{"compound": "trigonal Co₂NBr", "space_group": "#156", "method": "LDA", "remark": "doubtful", "density of states within about 0.2 eV of the Fermi energy [states/eV per atom]": 1.044, "mean Fermi velocity ⟨v_F⟩ [10⁵ m/s]": 1.658, "spin polarization near the Fermi level [%]": -22.91, "maximum spin magnetic moment on a single atom [Bohr magnetons]": 1.532}
{"compound": "As2Te3", "space_group": "C2/m", "method": "HSE06", "computed energy band gap [eV]": 0.55, "lab value": "band gap 1.0 eV (298 K)"}
{"compound": "D022 tantalum trialuminide", "system": "-1% [001] uniaxial strain", "method": "PET-OMat-S (machine-learned potential)", "ΔE vs. the undeformed cell [meV per atom]": 1.098, "axial stress under uniaxial loading (tensile positive) [GPa]": -2.310}
{"compound": "monoclinic Ti₃PtSi₄", "space_group": "#6", "method": "r2SCAN", "density of states within about 0.2 eV of the Fermi energy [states/eV per atom]": 0.570}
{"compound": "monoclinic Ti₂PtPdSi₄", "space_group": "#6", "method": "r2SCAN", "V/N [Å^3/atom]": 14.7}
{"compound": "rhombohedral SnGeTe₂", "space_group": "#166", "method": "PBEsol", "wavenumber of the lowest-lying optical phonon at the Brillouin zone centre (negative if imaginary) [cm-1]": -45.49}
{"compound": "orthorhombic germanium difluoride", "space_group": "#19", "system": "-4.5% (100) biaxial strain", "method": "GLLB-SC", "electron effective mass m* [m0]": 0.90}
{"compound": "K2NiF4-type Sr₂ZrO₄", "system": "+1.6% (001) biaxial strain", "method": "r2SCAN", "computed energy band gap [eV]": 3.60}
{"compound": "L12 Ni₃Mn", "method": "PBEsol", "remark": "without LO-TO splitting", "ω_max(Γ) [cm-1]": 299}
{"compound": "WMoSe2Te2", "space_group": "P-6m2", "method": "r2SCAN+D3(BJ)", "a-axis lattice constant [Å]": 3.408, "cell length c [Å]": 13.62, "theoretical density [g/cm^3]": 8.394, "mean NN distance [Å]": 2.626}
{"compound": "FePtNi6", "space_group": "P4/mmm", "system": "+1% uniaxial strain along [110]", "method": "EAM (force field)", "V/N [Å^3/atom]": 11.2}
{"compound": "trigonal Ga₂AlAs₃", "space_group": "#156", "system": "under biaxial strain of -2.4% in the (101̄0) plane, other dimensions fixed", "method": "PBE", "remark": "without LO-TO splitting", "ω_max(Γ) [cm-1]": 376}
{"compound": "tetragonal BaZrO₂Se", "space_group": "#123", "method": "PBE", "V/N [Å^3/atom]": 20.3}
{"compound": "L12 Pt3Sn", "space_group": "Pm-3m", "system": "at 2 GPa", "method": "PBE", "V/N [Å^3/atom]": 16.6, "lab value": "Pt3Sn (Pm-3m) at ambient pressure: volume 16.00 Å³/atom (diffraction)"}
{"compound": "MoSTe", "system": "two-dimensional crystal, under an in-plane biaxial strain of -1%", "method": "PET-OMat-S (machine-learned potential)", "wavenumber of the lowest-lying optical phonon at the Brillouin zone centre (negative if imaginary) [cm-1]": 157.4}
{"compound": "monoclinic Ta₇WC₆Si₂", "space_group": "#8", "method": "MACE-MPA-0 (machine-learned potential)", "wavenumber of the lowest-lying optical phonon at the Brillouin zone centre (negative if imaginary) [cm-1]": 56.31}
{"compound": "cubic thallium tantalum selenide", "space_group": "#217", "method": "PBE", "electron effective mass m* [m0]": 1.01}
{"compound": "cubic rubidium zinc fluoride", "system": "+1.5% (111) biaxial strain", "method": "r2SCAN+D3(BJ)", "ε(0)": 7.7}
{"compound": "ScInAl4N6", "space_group": "Cm", "system": "+3% biaxial strain in the (001) plane", "method": "mBJ", "computed energy band gap [eV]": 3.25}
{"compound": "SnGeO4", "system": "sheet", "method": "PBEsol", "mean NN distance [Å]": 1.963, "thickness between the outermost atoms [Å]": 1.997, "a-axis lattice constant [Å]": 3.031, "lattice parameter b [Å]": 5.259, "average distance from the O site to its 3 nearest neighbors [Å]": 2.014}
{"compound": "HfSnSeS₃", "system": "two-dimensional crystal, uniaxial strain ε_yy = +1.6%, y in-plane and ⊥ shortest lattice vector", "method": "PET-OMat-S (machine-learned potential)", "ΔE vs. the undeformed cell [meV per atom]": 1.750, "2D uniaxial stress σ (positive in tension) [N/m]": 0.861}
{"compound": "germanium telluride", "system": "two-dimensional crystal", "method": "optB88-vdW", "CBM depth below vacuum [eV]": 3.34}
{"compound": "rhombohedral ZrVSiN", "space_group": "#160", "method": "r2SCAN", "density of states within about 0.2 eV of the Fermi energy [states/eV per atom]": 0.533, "mean Fermi velocity ⟨v_F⟩ [10⁵ m/s]": 3.176}
{"compound": "tetragonal SiWO₅", "space_group": "#107", "method": "PBE", "computed lowest direct bandgap [eV]": 1.779}
{"compound": "ilmenite-type LiNbO3", "space_group": "R-3", "system": "+2.4% biaxial strain in the (10-10) plane, other dimensions held", "method": "PBEsol", "remark": "doubtful", "electron effective mass m* [m0]": 2.13}
{"compound": "hexagonal cobalt arsenide", "space_group": "#194", "method": "PBE", "density of states within about 0.2 eV of the Fermi energy [states/eV per atom]": 0.670, "intraband plasma frequency ω_p (isotropic average) [eV]": 5.550, "ħω_p,ab [eV]": 5.796, "Drude plasma energy ħω_p along the c axis [eV]": 5.023, "product of resistivity and electron mean free path, averaged over directions [10⁻¹⁶ Ω m²]": 8.291, "basal-plane resistivity scaling figure of merit (ρ_0λ) [10⁻¹⁶ Ω m²]": 7.623}
{"compound": "monoclinic Al₄AsPSb₂", "space_group": "#6", "method": "PBE", "average distance from the Al site to its 4 nearest neighbors [Å]": 2.567}
{"compound": "PdNiGeSi", "space_group": "Pm", "method": "r2SCAN", "density of states within about 0.2 eV of the Fermi energy [states/eV per atom]": 0.241}
{"compound": "tetragonal Fe₂CoPt₅Ni₂", "space_group": "#99", "method": "EAM (force field)", "Hill shear modulus [GPa]": 57.08, "isotropic Young's modulus in the Voigt–Reuss–Hill (VRH) scheme [GPa]": 157.4, "C11 [GPa]": 316.9, "C12 [GPa]": 154.4, "C13 [GPa]": 198.2, "C33 [GPa]": 226.2}
{"compound": "In2BAlSb4", "space_group": "P-4m2", "method": "MACE-MPA-0 (machine-learned potential)", "Hill shear modulus [GPa]": 18.48, "isotropic Young's modulus in the Voigt–Reuss–Hill (VRH) scheme [GPa]": 49.31, "C11 [GPa]": 74.34, "C12 [GPa]": 23.75, "C13 [GPa]": 44.80, "C33 [GPa]": 79.08}
{"compound": "orthorhombic MnFe₂Pt", "space_group": "#25", "system": "+1% (100) biaxial strain", "method": "PBE", "density of states within about 0.2 eV of the Fermi energy [states/eV per atom]": 0.790, "spin polarization near the Fermi level [%]": -16.87, "maximum spin magnetic moment on a single atom [Bohr magnetons]": 3.357}
{"compound": "rhombohedral CrMoC₂", "space_group": "#166", "method": "LDA", "density of states within about 0.2 eV of the Fermi energy [states/eV per atom]": 0.732, "mean Fermi velocity ⟨v_F⟩ [10⁵ m/s]": 3.068, "spin polarization near the Fermi level [%]": 31.25, "maximum spin magnetic moment on a single atom [Bohr magnetons]": 1.440}